VPtSi (vanadium platinum silicide), thin film exposing the (110) face, about 8 Å thick (on the ordered crystal's own axes)
functional: vdW-DF-C09
mean density of states in a window of roughly ±0.2 eV centred on EF: 0.874 states/eV per atom
spin polarization P close to the Fermi level: 24.14 %
largest local magnetic moment (spin contribution): 1.722 Bohr magnetons

tetragonal CsPbI3
functional: DFT-PBE
volume per atom: 50.8 Å3/atom
observed: CsPbI3 (Pnma): volume 47.46 Å³/atom (295 K, diffraction)

SrCo2As2 (strontium cobalt arsenide) [I4/mmm]
functional: optB88-vdW
remark: doubtful: it includes the strain energy of another functional's geometry
enthalpy of formation: -0.61 eV atom⁻¹

Cl12 Cs4 Ga1 In1 Li2 [I4/mmm]
functional: DFT-PBEsol
enthalpy of formation: -1.64 eV atom⁻¹

ordered In0.5Al0.5N [P3m1], Al_In^0, 36-atom cell, from the pure elements
functional: DFT (LDA)
remark: doubtful: it includes the strain energy of another functional's geometry
ΔEf: -3.18 eV

TiTaAl6 intermetallic [P4/mmm], Vac_Al^0 (next to 8 Al and 4 Ta), 32-atom cell
functional: DFT (r2SCAN)
mean density of states in a window of roughly ±0.4 eV centred on EF: 0.404 states/eV per atom

S5 Ta3 Te1 [Cm]
functional: PBE+D3(BJ)
mean density of states in a window of roughly ±0.2 eV centred on EF: 0.341 states/eV per atom

B1 BaTe(1 1 0) slab, 9.8 Å film
functional: DFT-PBEsol
average nearest-neighbour interatomic distance: 3.353 Å
geometric slab thickness excluding atomic radii: 7.334 Å
min. internuclear distance: 3.333 Å